tetragonal ordered Ba₀.₅Sr₀.₅HfO₃ (space group P4/mmm, no. 123), P4/mmm site ordering, fraction of unlike pairs = 67% / r²SCAN / energy relative to the P4/mmm ordering with 33% unlike pairs 2.029 meV atom⁻¹
Ga3Al2Sb5 (space group Imm2) / PBEsol (remark: doubtful) / effective mass of electrons 0.12 mₑ
ScAlO3 perovskite (space group Pnma), -3% uniaxial strain along [001] / PBEsol / maximum first-shell bond length around aluminum 1.928 Å / average strain perpendicular to the loading direction 0.858 %
KLaTi2O6 (space group Amm2), -0.5% biaxial strain in the (001) plane / PW91 / calculated bandgap energy 1.99 eV
Cr<sub>2</sub>Rb<sub>2</sub>Sb<sub>2</sub>O<sub>7</sub> (space group C2/m, monoclinic) / PBE+U / mean atomic volume 20.7 Å3/atom
MgZnCl4 (space group P2/m) / rSCAN / calculated min. direct gap 5.110 eV
PtSSe (space group P3m1), -1% uniaxial strain along [1-100] / PBE+D3(BJ) / lattice parameter a 3.651 Å / c lattice constant 18.96 Å / ρ 9.228 g/cm3 / ⟨d<sub>NN</sub>⟩ 2.448 Å / smallest first-neighbour distance of sulfur 2.409 Å / maximum first-shell bond length around sulfur 2.428 Å
magnesium zinc oxide (MgZnO<sub>2</sub>) (space group P3m1, trigonal), under uniaxial strain of -0.5% in the [1-100] direction / GW (G₀W₀@LDA) / calculated bandgap energy 3.64 eV [measured: MgZnO2 (alloy, P63mc): band gap 4.5 eV (film)]
intermetallic MoAg (space group P4/mmm, tetragonal), -1.2% equibiaxial strain in (001) / PET-OMat-S (machine-learned potential) / mean atomic volume 16.2 Å3/atom
hafnium titanium nitride (Hf<sub>5</sub>TiN<sub>6</sub>) (space group C2/m, monoclinic) / r²SCAN / mean atomic volume 11.2 Å3/atom
sodium lanthanum hafnium oxide (NaLaHf<sub>2</sub>O<sub>6</sub>) (space group P4/mmm, tetragonal) / r²SCAN (remark: doubtful) / hole effective mass (harmonic mean over directions) 1.599 mₑ
BP (space group Fmm2, orthorhombic) / r2SCAN+rVV10 / E<sub>f</sub> -0.06 eV atom⁻¹ [measured: BP (cubic, F-43m): formation enthalpy -27.6 kcal/mol (298 K)]